Simulation summary

We ran hybrid DFT (HSE06) on mercury(II) bromide iodide [Cmc2₁] and found that its calculated minimum direct energy gap is 2.90 eV. Experiment gives HgIBr (alloy, Cmc21) a band gap of 2.7 eV (approximate absorption edge from UV-vis diffuse reflectance).